Calculated properties

compound  symmetry  case  theory  remark  result  lab value
Ag  Fm-3m  Pt substituting for Ag, 1 in 27  DFT-LDA  doubtful  average DOS within approximately ±0.4 eV of the Fermi level 0.227 states/eV per atom  -
3R-WS2  R3m  sheet, 1 layer  r²SCAN+rVV10  doubtful: it includes the strain energy of another functional's geometry  formation energy -0.9 eV/atom  -
monoclinic Pb$_{4}$SnSe$_{2}$Te$_{3}$  Cm  neutral Pb vacancy defect (site 2 of 4), 30-atom cell, from the pure elements  r²SCAN  -  formation energy 1.9 eV  -
hcp Cu(11-20) slab  P6$_{3}$/mmc  6.4 Å film  GGA-PBE  -  E$_{surf}$ 1.5 J m-2  Cu (Fm-3m): mean surface energy = 1.7 J/m² (solid-vapor)
orthorhombic HfZr$_{2}$NbTi$_{4}$Si$_{8}$  Pmm2  -  r²SCAN  -  average DOS within approximately ±0.4 eV of the Fermi level 0.516 states/eV per atom  -
monoclinic TiTa$_{2}$Nb$_{2}$N$_{5}$  C2/m  O substituting for N (next to 2 Nb, 3 Ta and 1 Ti), 5% O  r²SCAN  -  average DOS within approximately ±0.4 eV of the Fermi level 0.342 states/eV per atom  -
w-BN  P6$_{3}$mc  neutral H at an interstitial site, under +2.4% of biaxial strain in the (0001) plane, 48-atom cell, B-rich  SevenNet-l3i5+D3(BJ) (machine-learned potential)  -  formation energy 1.5 eV  -
Cu3Sn  P63/mmc  In substituting for Sn, 1 in 6  GGA-PBEsol  -  average DOS within approximately ±0.4 eV of the Fermi level 0.271 states/eV per atom  -
cubic ordered Al$_{0.75}$Ga$_{0.25}$N  Pm-3m  -  HSE  -  calculated E$_{g}$ 3.3 eV  Al0.75Ga0.25N (alloy, wurtzite, P63mc): band gap = 5.25 eV (film, 300 K, deep-UV photoluminescence)
ordered Mo$_{0.25}$W$_{0.75}$Se$_{2}$  -  sheet  HSE06@PBE  -  calculated E$_{g}$ 2.1 eV  -
NaTiAsCl  R3m  -  GGA-PBE  doubtful: it includes the strain energy of another functional's geometry  formation energy -0.8 eV/atom  -
hexagonal HfMoPb$_{2}$S$_{4}$  P-6m2  -  GGA-PBEsol  -  lattice constant a 3.347 Å; c lattice constant 18.14 Å  -
tetragonal ordered In$_{0.5}$Al$_{0.5}$N(110) slab  I-42d  10.0 Å film  GGA-PBEsol  -  E$_{surf}$ 1.9 J m-2  -
Na2AgCuI4  P-42m  -  B3LYP  -  calculated E$_{g}$ 3.5 eV  -
R8 Si  -  neutral vacancy (site 2 of 2), under -1% of biaxial strain in the (0001) plane, 32-atom cell, from the pure elements  optB88-vdW  doubtful: it includes the strain energy of another functional's geometry  formation energy 2.0 eV  -
zinc-blende GaSb  F-43m  -  PET-OMAD-S (machine-learned potential)  -  polycrystalline shear modulus in the Voigt-Reuss-Hill approximation 26.04 GPa; Hill Young's modulus E$_{H}$ 66.15 GPa; elastic stiffness c11 70.71 GPa; elastic stiffness c12 36.60 GPa; elastic stiffness c44 34.58 GPa; Hill-averaged Poisson ratio 0.270  shear modulus = 35.4 GPa (zincblende, isotropic polycrystal average), Young's modulus = 85 GPa (polycrystal, 298 K), C11 = 88.5 GPa (cubic, 298 K), C12 = 40.26 GPa (zincblende, 298 K), C44 = 43.16 GPa (single crystal, 298 K), Poisson's ratio = 0.31 (zincblende)
cubic Zr$_{4}$C$_{3}$N  Pm-3m  -  r²SCAN  -  θ$_{D}$ from the mean sound velocity 735.6 K  -
α-GeTe  -  I substituting for Te, 1 in 16  r²SCAN  -  calculated widest gap in the density of states around E$_{F}$ 0.239 eV; calculated E$_{gap}$ (HOMO-LUMO) 0.000 eV  undoped GeTe (distorted rock salt, R3m): band gap = 0.6 eV
trigonal ordered CdSe$_{0.5}$Te$_{0.5}$(11-20) slab  P3m1  4.4 Å film  PBE0@PBE  -  calculated minimum vertical band gap 3.655 eV  -
hexagonal Ca$_{4}$Sb$_{2}$Se(11-20) slab  P-6m2  12.4 Å film  GGA-PBE  -  valence band maximum below the vacuum level 3.6 eV  -
In5GaSe6  Cm  sheet, 1 layer  r²SCAN+D3(BJ)  doubtful  conduction band minimum below the vacuum level 4.1 eV  -
monoclinic TaWSe$_{4}$  Cm  sheet, 2 layers  GGA-PBE  -  average DOS within approximately ±0.2 eV of the Fermi level 0.559 states/eV per atom  -
Pb2SnSe2Te  Imm2  (010) surface, 6.2 Å film  AM05  -  valence band maximum below the vacuum level 4.2 eV  -
orthorhombic ordered Hf$_{0.5}$Zr$_{0.5}$As$_{2}$(100) slab  Pmn2$_{1}$  7.3 Å film  GGA-PBEsol  -  E$_{surf}$ 1.4 J m-2  -